NiMn in P4/mmm, -0.75% uniaxial strain along [001]
functional: PBE
largest spin moment on one atom: 2.790 μB

Mo1 Pt1 Se4 in Cmmm
functional: vdW-DF
density of states within about 0.2 eV of the Fermi level: 0.766 states/eV per atom
spin polarisation near the Fermi level: -5.89 %
largest spin moment on one atom: 0.786 μB

Cd2 Mg5 O7 in I4/mmm, -3% (001) biaxial strain
functional: PBE
hole mass (harmonic mean over directions): 0.629 m_e
energy relative to the unstrained cell: 17.75 meV/atom
mean in-plane stress, positive in tension: -9.020 GPa

Ni1 Si2 W1 in P4/mmm
functional: MACE-MPA-0 (machine-learned potential)
formation energy: -0.18 eV/atom

SrMn2As2 in P-3m1, spins ferromagnetic
functional: PBEsol
volume: 19.6 Å³/atom

Cd1 Mg1 O3 Zn1 in P3m1
functional: HSE06
calculated band gap: 1.31 eV

Ge5 Si4 Zr1 in R3m
functional: PBE
remark: doubtful
density of states within about 0.2 eV of the Fermi level: 0.125 states/eV per atom

Cd1 N2 in I4/mmm
functional: PET-MAD-S 1.6 (machine-learned potential)
volume: 48.5 Å³/atom

Ag1 Al1 in Pmmn, +1.2% (010) biaxial strain
functional: PBEsol
calculated band gap: 0.00 eV

Ag1 Li1 S2 in Pnnm
functional: LDA
remark: doubtful: the gap is so narrow that the bands may be inverted
mean electron effective mass: 0.45 m_e

As1 C1 Na1 Ti2 in P4mm
functional: WC
remark: doubtful
density of states within about 0.2 eV of the Fermi level: 0.423 states/eV per atom

As2 O3 in Pccn
functional: PBE+D3(BJ)
volume: 15.5 Å³/atom
measured: As2 O3 (P21/c): volume 15.30 Å³/atom (diffraction)

Ba2 La1 O6 Sb1 in R-3, -2% (0001) biaxial strain
functional: PBE
remark: without LO-TO splitting
highest zone-center phonon frequency: 695 cm-1

InGaSe2, sheet, +1% biaxial strain in its plane
functional: MACE-MPA-0 (machine-learned potential)
lowest optical phonon at the zone centre (negative if imaginary): 48.92 cm⁻¹

CuAu-type Ga0.5In0.5P
functional: PET-OMAD-S (machine-learned potential)
shear modulus (Hill average): 34.54 GPa
Young's modulus (Hill average): 89.11 GPa
elastic constant C11: 124.2 GPa
elastic constant C12: 32.04 GPa
elastic constant C13: 54.87 GPa
elastic constant C33: 104.8 GPa

La1 S3 Sc1 in P3m1
functional: SevenNet-l3i5 (machine-learned potential)
remark: doubtful: it relaxed to a cell whose proportions differ from the given one's by over 8%
volume: 23.9 Å³/atom

O1 S1 Zr1 in F-43m
functional: PBE
volume: 16.0 Å³/atom
measured: O1 S1 Zr1 (P213): volume 15.40 Å³/atom (diffraction)

Ga1 S1, free-standing 2D crystal, ΔL/L_0 = +1.6% along the in-plane direction orthogonal to a shortest lattice vector, other dimensions clamped
functional: PBE
remark: without LO-TO splitting
highest zone-center phonon frequency: 343 cm-1

ordered Sn1.5Ge0.5SiN4 in Pm, +1% (001) biaxial strain
functional: PET-MAD-S 1.6 (machine-learned potential)
energy relative to the unstrained cell: 2.121 meV/atom
mean in-plane stress, positive in tension: 2.450 GPa

PbCaZrRuO6 in F-43m
functional: r2SCAN
net magnetic moment: 0.20 μB/atom

Si5Ge3 in P-43m, -3% biaxial strain in the (110) plane, other dimensions held
functional: GFN1-xTB (tight binding)
energy relative to the unstrained cell: 26.47 meV/atom
mean in-plane stress, positive in tension: -6.606 GPa

ordered Ge0.4Si0.6 in R3m
functional: GFN1-xTB (tight binding)
volume: 22.8 Å³/atom

TiNbN2 in P4/mmm
functional: LDA
volume: 9.8 Å³/atom

ZrIr4Zn in F-43m, at 4.5 GPa
functional: LDA
density of states within about 0.2 eV of the Fermi level: 0.776 states/eV per atom